According to MACE-MPA-0 (machine-learned potential), antifluorite Na2O has an atomic volume of 14.6 Å^3/atom. Measurements on it find a volume of 14.25 Å³/atom (diffraction).
At the LDA level, B20 MnSi shows a magnetic moment per atom of 0.36 μ_B/atom. Experimentally, it has a saturation moment per atom of 0.2 μB (magnetization measurement).
According to r²SCAN+D3(BJ), ordered In0.625Ga0.375Se [P3m1, No. 156] has a calculated E_g of 0.80 eV.
At the PBE level, Pb2SO5 [C2/m, No. 12] (under uniaxial strain of -2% in the [010] direction) shows a hole eff. mass (directional harmonic avg.) of 2.054 m0, an energy relative to the unstrained structure of 1.132 meV atom⁻¹ and an axial stress under uniaxial loading (tensile positive) of -1.123 GPa.
At the PW91 level, ZrSiO4 [Cmmm] shows a calculated smallest valence-to-conduction band gap at the same k-point of 1.473 eV.
At the PBEsol level, GaSb3SeTe5 [Imm2, No. 44] shows a first-shell Ga bond distance (max.) of 3.064 Å.
At the GFN1-xTB (tight binding) level, 10H-SiC [P3m1, No. 156] (under uniaxial strain of +2.4% in the [1-100] direction) shows an energy relative to the unstrained structure of 6.986 meV atom⁻¹ and an axial stress under uniaxial loading (tensile positive) of 8.245 GPa.
At the non-SCC DFTB (tight binding) level, SiO2 [P6222] (+1.5% biaxial strain in the (0001) plane, other dimensions held) shows a lowest zone-center optical phonon frequency (negative if imaginary) of 67.56 1/cm.